Computed values

Task: estimate the HSE06 result for rhombohedral Ag2 Bi1 Cl6 Tl1 [R-3, No. 148].
Answer: calculated minimum direct band gap 4.080 eV

Q: What does HLE16 give for triclinic Al4 S1 Se1 Si2 [P1, No. 1] (remark: doubtful)?
A: The ⟨ε_∞⟩ is 7.925 and the direction-averaged n(0) is 2.815.

Task: estimate the SevenNet-0 (machine-learned potential) result for hexagonal Na1 P1 Rb2 [P63/mmc, No. 194].
Answer: cell volume per atom 34.8 Å³ per atom

Task: estimate the PET-OMat-S (machine-learned potential) result for orthorhombic B1 In1 Ir2 [Cmcm, No. 63].
Answer: formation energy -0.16 eV/atom

Task: estimate the HSE06 result for tetragonal Ca1 Ni1 Sn1 [P4/nmm, No. 129].
Answer: calculated electronic band gap 0.00 eV

Task: estimate the rVV10 result for triclinic C6H12N2PdS4 [P-1, No. 2] (at a pressure of 4.5 GPa).
Answer: cell volume per atom 9.3 Å³ per atom

Q: What does PET-OMat-S (machine-learned potential) give for tetragonal Co3 Mn1 Ni3 Pt1 [P4mm, No. 99] (remark: without LO-TO splitting)?
A: The ω_max(Γ) is 264 1/cm.

Task: estimate the r2SCAN+D3(BJ) result for monoclinic Hf1 O5 Se1 Zr1 [Pm, No. 6] (under uniaxial strain of -1% in the [010] direction) (remark: doubtful).
Answer: hole conductivity effective mass (directional harmonic mean) 0.607 m₀

Q: What does r²SCAN give for tetragonal Au1 Br7 Rb2 [I4/mmm, No. 139]?
A: The formation energy is -1.06 eV/atom.

Task: estimate the HSE06 result for rhombohedral Au3 F3 O3 Te1 [R3, No. 146].
Answer: formation energy -0.54 eV/atom

Q: What does PBEsol give for monoclinic Al7 As7 In1 P1 [Cm, No. 8] (at a pressure of 2 GPa) (remark: doubtful)?
A: The electron effective mass m* is 0.32 m₀.

Task: estimate the WC result for wurtz-stannite Cu2FeSiS4 (moments aligned in the same direction).
Answer: maximum local spin moment 3.033 μ_B
In experiments on Cu2FeSiS4 (Pmn21), the ordered moment is 2.9 μB (for Fe, give or take 0.1, at 2 K, by neutron diffraction, on a powder).